crystal  symmetry  system  theory  volume [Å³/atom]  measured
Co2AlSi2  P-3m1  -  PBEsol  12.0  -
stannite Cu2HgSiTe4  No. 121  P = 3 GPa  MACE-MPA-0 (machine-learned potential)  27.5  -
Ba6Ni5O15  No. 155  -  r2SCAN  13.9  -
MoNi3  No. 59  -1.2% (010) biaxial strain  PBEsol  11.3  unstrained MoNi3 (Pmmn): volume 11.90 Å³/atom (diffraction)
Mg2CdZnTe4  Cm  -  r2SCAN  32.7  -
LaFeSi  No. 129  -3% (100) biaxial strain  optB88-vdW  19.1  -
ZrNb2MoB4  No. 166  -  PBEsol  12.2  -
Pb2SnZnTe4  No. 123  P = 2 GPa  r2SCAN  30.5  -
Hg2Sn2AsSb3  No. 1  -  PBEsol  32.8  -
IBr3  No. 2  P = 4 GPa  r2SCAN+D3(BJ)  28.9  -
TaCoSn  No. 189  -  PBEsol  15.8  -
Ti5Mo4Al  No. 123  -  PBEsol  15.5  -
Nb2Co3Mo  No. 166  -  HISS  13.3  -
YFeIn  No. 12  P = 4 GPa  PBEsol  19.5  -
GaGe  No. 216  -  vdW-DF2  27.7  -
Ru7Pt  No. 42  -  PET-OMat-S (machine-learned potential)  14.0  -